First-principles data

* ordered Mg0.5Hg0.25Zn0.25S (P3m1), at 2 GPa: r²SCAN volume 22.0 Å³/atom
* MoTaCN (Pmn21), on the lattice of TaNbCN: GGA-PBEsol density of states within about 0.2 eV of the Fermi level 0.457 states/eV per atom
* Al2Be2Si2P5N (P1), -2.4% uniaxial strain along [100]: GGA-PBEsol (remark: doubtful) mean electronic relative permittivity 10.10, long-wavelength refractive index (mean over directions) 3.178
* Au3AgLa (Imm2): mBEEF (remark: doubtful: the cell and its end members may not have kept one structure) energy of mixing from LaAu4 and LaAg4 in the I4/mmm structure -27.90 meV/atom
* NiMgO2 (I41/amd), +1% biaxial strain in the (001) plane: MACE-MPA-0 (machine-learned potential) (remark: not the ground state) lowest optical phonon at the zone centre (negative if imaginary) 171.7 cm⁻¹
* NaSrBa2 (P4mm): GGA-PBEsol volume 52.4 Å³/atom
* CuLaO2 (P63/mmc), +1% biaxial strain in the (0001) plane, other dimensions held: PBEsol+D3(BJ) energy relative to the unstrained cell 2.327 meV/atom, mean in-plane stress, positive in tension 2.357 GPa
* Cd2AsI (I-42d): GGA-PBEsol lowest optical phonon at the zone centre (negative if imaginary) 27.88 cm⁻¹
* In4P2NSb (Pmm2): GGA-PBEsol longitudinal speed of sound in a polycrystal 4.302 km/s, transverse speed of sound in a polycrystal 2.249 km/s, elastic Debye temperature 258.7 K
* Sn2MoHfS8 (C2/m): r²SCAN lowest optical phonon at the zone centre (negative if imaginary) -85.66 cm⁻¹
* wurtzite zinc monosulfide (P63mc), +2.25% shear strain between [0001] and [1-100]: PBEsol+U (remark: without LO-TO splitting) highest zone-center phonon frequency 336 cm-1; vs measured: unstrained ZnS (F-43m): highest zone-centre phonon 277 cm⁻¹ (Raman scattering at room temperature)
* AlGaInBSb4 (Pm): r²SCAN volume 27.7 Å³/atom